Simulation summary

crystal  space group  case  method  bulk modulus B0 [GPa]  measured
Sn3Cd4SeTe6  C2/m  -  PET-OMat-S (machine-learned potential)  40  -
CaPdPO₆  P312  on the lattice of BaPdPO6  GGA-PBEsol  55  -
VPd3  P63/mmc  -  r²SCAN  176  VPd3 (I4/mmm): bulk modulus = 180.3 GPa (ultrasonic sound velocities at 10 MHz)
ZrRhAl  P-62m  -  HSE  162  -
Sn3Cu2AgS8  R-3m  -  PET-OMat-S (machine-learned potential)  50  -
Ta₂WAl  P4/mmm  -  PET-MAD-S 1.6 (machine-learned potential)  177  -
CsPO₂  P3₁21  -  SevenNet-0 (machine-learned potential)  8  -
Sc₂HfPd  P4/mmm  -  r²SCAN  93  -
PdNi₃S₄  P-43m  -  PET-OMat-S (machine-learned potential)  49  -
BeAg₂GeS₄  I-42m  on the lattice of BeAg2SnS4  GGA-PBEsol  55  -
MgPt5Sn  P4/mmm  -  PET-OMat-S (machine-learned potential)  160  -
HfMoNiGa₅  Pmm2  -  SevenNet-l3i5 (machine-learned potential)  133  -
Mg₄ZnS₄Se  P1  -  PET-OMat-S (machine-learned potential)  55  -
Sc₄SiGeSe₂  P2/m  -  MACE-MPA-0 (machine-learned potential)  68  -
Ca3Au2AgAl3  P-62m  -  PET-OMAD-S (machine-learned potential)  66  -
Mo₃Rh₂Cu₃  R32  -  GGA-PBEsol  226  -